{"compound": "HfSSe3Zr", "space_group": "No. 156", "system": "biaxially strained by +1.5% in the (0001) plane", "method": "optB88-vdW", "elastic strain energy [meV/atom]": 4.918, "mean in-plane stress (negative in compression) [GPa]": 2.071}
{"compound": "Co2Li2O3", "space_group": "No. 96", "method": "PBE+U", "lattice parameter a [angstrom]": 5.921, "cell parameter along the c axis [angstrom]": 8.432}
{"compound": "Ag3Cu3Sn2", "space_group": "No. 6", "method": "PW91", "remark": "doubtful: it includes the strain energy of another functional's geometry", "formation energy per atom [eV atom⁻¹]": 0.08}
{"compound": "As2In7P5", "space_group": "No. 5", "system": "C2 atomic arrangement with 48% mixed pairs", "method": "HSEsol", "calculated lowest direct bandgap [eV]": 0.965}
{"compound": "GaSb", "method": "LDA", "remark": "without LO-TO splitting", "highest-frequency Γ mode without LO–TO splitting [cm-1]": 231, "lab value": "highest zone-centre phonon 225.6 cm⁻¹ (zinc blende, Raman scattering)"}
{"compound": "MgCuAl4O8", "space_group": "F-43m", "system": "+1% uniaxial strain along [001]", "method": "PBEsol", "largest atomic spin magnetic moment [μB]": 0.608, "elastic strain energy [meV/atom]": 0.282, "uniaxial stress (tension positive) [GPa]": 1.143}
{"compound": "normal spinel Mg2SnO4", "space_group": "Fd-3m", "method": "PBE", "V/N [Å³/atom]": 11.6}
{"compound": "wurtzite LiF", "space_group": "P63mc", "system": "at 6 GPa", "method": "GW (G₀W₀@PBE)", "calculated lowest direct bandgap [eV]": 12.39, "lab value": "LiF (Fm-3m) at ambient pressure: band gap 13.7 eV (single crystal, optical absorption)"}
{"compound": "beta1-PdZn", "method": "LDA", "density of states N(E) averaged over approximately EF ± 0.2 eV [states/eV per atom]": 0.204, "mean magnitude of the group velocity on the Fermi surface [10⁵ m/s]": 11.73}
{"compound": "H2Mg2O5Si", "space_group": "No. 44", "method": "PBEsol", "formation energy per atom [eV atom⁻¹]": -2.34}
{"compound": "LaYSe3", "space_group": "P3m1", "method": "PBEsol", "average electron effective mass [m₀]": 0.52}
{"compound": "WMoS4", "space_group": "P-6m2", "system": "-1% biaxial strain in the (0001) plane", "method": "PBE+D3(BJ)", "out-of-plane strain ε⊥ for the (0001) orientation [%]": 0.332}
{"compound": "Cd2SeTe", "space_group": "Pmmn", "method": "HSE06", "calculated band gap [eV]": 0.00}
{"compound": "rocksalt AsIn", "method": "PET-OMAD-S (machine-learned potential)", "bulk modulus B0 [GPa]": 69, "lab value": "bulk modulus 40.6 GPa (6-coordinate, high-pressure phase)"}
{"compound": "KLaO6Ti2", "space_group": "No. 38", "system": "+3% strain along [100], no Poisson relaxation", "method": "PBEsol", "remark": "doubtful", "average electron effective mass [m₀]": 0.67}
{"compound": "AlBN2", "space_group": "No. 160", "system": "at a pressure of 5 GPa", "method": "SCAN", "calculated band gap [eV]": 3.70}
{"compound": "CdS", "space_group": "P63mc", "system": "+0.75% uniaxial strain along [0001]", "method": "Stillinger-Weber (force field)", "V/N [Å³/atom]": 24.9, "lab value": "unstrained CdS (F-43m): volume 24.81 Å³/atom (diffraction)"}
{"compound": "Pt2Sn3", "space_group": "No. 194", "method": "PBE", "density of states N(E) averaged over approximately EF ± 0.2 eV [states/eV per atom]": 0.330}
{"compound": "low cristobalite (O2Si)", "method": "SevenNet-l3i5 (machine-learned potential)", "V/N [Å³/atom]": 15.4, "lab value": "volume 14.36 Å³/atom (301 K, diffraction)"}
{"compound": "Pd2SSeTe2", "space_group": "No. 6", "method": "PET-MAD-S 1.6 (machine-learned potential)", "bulk modulus B0 [GPa]": 52}
{"compound": "AlInPt", "space_group": "No. 216", "system": "biaxially strained by +3.6% in the (001) plane", "method": "LDA", "remark": "without LO-TO splitting", "highest-frequency Γ mode without LO–TO splitting [cm-1]": 254}
{"compound": "ZrTaNb2N4", "space_group": "Pmm2", "method": "r2SCAN", "density of states N(E) averaged over approximately EF ± 0.2 eV [states/eV per atom]": 0.334}
{"compound": "Ba2GaO6Ta", "space_group": "No. 123", "method": "TPSS", "calculated band gap [eV]": 1.23}
{"compound": "Ba2O6TiZr", "space_group": "No. 99", "method": "PBEsol", "remark": "doubtful", "hole effective mass (harmonic mean over directions) [m₀]": 1.243}
{"compound": "BN", "space_group": "P-6m2", "method": "HSE06@PBE", "calculated lowest direct bandgap [eV]": 5.832, "lab value": "BN (hexagonal (h-BN), P63/mmc): smallest direct gap 6.4 eV (film, 300 K, photocurrent spectroscopy)"}
{"compound": "Ti2SiGe", "space_group": "P-6m2", "system": "-1% biaxial strain in the (11-20) plane", "method": "PBEsol", "out-of-plane strain ε⊥ for the (11-20) orientation [%]": 1.595}
{"compound": "Ag5PdSn2", "space_group": "No. 25", "method": "PBE", "density of states N(E) averaged over approximately EF ± 0.2 eV [states/eV per atom]": 0.295}
{"compound": "SiC", "space_group": "P-6m2", "method": "SCAN", "density of states N(E) averaged over approximately EF ± 0.2 eV [states/eV per atom]": 0.261, "mean magnitude of the group velocity on the Fermi surface [10⁵ m/s]": 11.51}
{"compound": "MnSe", "space_group": "No. 216", "system": "magnetic ordering: ferromagnetic", "method": "PBE", "calculated band gap [eV]": 0.00, "lab value": "MnSe (F-43m): band gap 3.4 eV (film)"}
{"compound": "AlGa2InO6", "space_group": "No. 146", "system": "applied [0001]–[11-20] shear of +2.25%", "method": "HSE06@PBE", "calculated band gap [eV]": 4.32}
{"compound": "AgBr2K", "space_group": "No. 164", "system": "at a pressure of 2 GPa", "method": "r2SCAN", "V/N [Å³/atom]": 27.6}
{"compound": "ferroelectric CsH2O4P", "system": "(001) plane strained biaxially by -2.4%, remaining dimensions unchanged", "method": "r2SCAN", "elastic strain energy [meV/atom]": 4.136, "mean in-plane stress (negative in compression) [GPa]": -2.014}